We ran SCAN on Cu1 In2 in P4/mmm, tetragonal (under 20 GPa) (remark: doubtful) and found that its mean Fermi velocity is 11.99 10⁵ m/s.
We ran MACE-MPA-0 (machine-learned potential) on Zr5CuPb3 in P63/mcm and found that its lowest optical phonon at the zone centre (negative if imaginary) is 25.15 cm⁻¹.
When YAgOTe in R3m is calculated with PBE (remark: doubtful), the density of states within about 0.2 eV of the Fermi level is 0.260 states/eV per atom.
When Nb3MoSe8 in Pmm2 (-1.5% biaxial strain in the (010) plane) is calculated with rev-vdW-DF2, the longest distance from Mo to its first shell of neighbours is 2.557 Å and the strain normal to the (010) plane is 1.185 %.
When zinc-blende gallium arsenide is calculated with PBE, the volume is 24.0 Å³ per atom. When it is measured, the volume is 22.59 Å³/atom (diffraction).
When trirutile magnesium tantalate (under 4 GPa) is calculated with GLLB-SC, the theoretical smallest direct gap is 5.409 eV. Measurements on MgTa2O6 (P42/mnm) at ambient pressure find a band gap of 4.28 eV (absorption edge in optical transmission).
We ran r2SCAN on ordered Cd₀.₅Zn₀.₅S in R3m, rhombohedral and found that its theoretical band gap is 1.86 eV.
When Co12 Ta1 Ti3 in R-3m, rhombohedral (+2.4% biaxial strain parallel to (0001), zero out-of-plane strain) is calculated with LDA, the density of states within about 0.4 eV of the Fermi level is 1.281 states/eV per atom, the energy relative to the unstrained cell is 22.32 meV/atom and the mean in-plane stress, positive in tension is 14.10 GPa.
When Cd2 Cl1 P1 in P3m1, trigonal is calculated with PBE (remark: without LO-TO splitting), the top optical phonon is 290 cm⁻¹.
When ordered In₁.₅Al₀.₅BN₃ in Cm, monoclinic is calculated with HSE06, the theoretical band gap is 1.73 eV.
We ran WC on Mo7 N8 Nb1 in P3m1, trigonal (remark: doubtful: it includes the strain energy of another functional's geometry) and found that its energy of formation is -0.69 eV per atom.
When Ba2 Ca1 O9 Ti3 in Amm2, orthorhombic (ε_biax = -1.5% in the (001) plane) is calculated with PBE, the mean electron mass is 0.79 electron masses.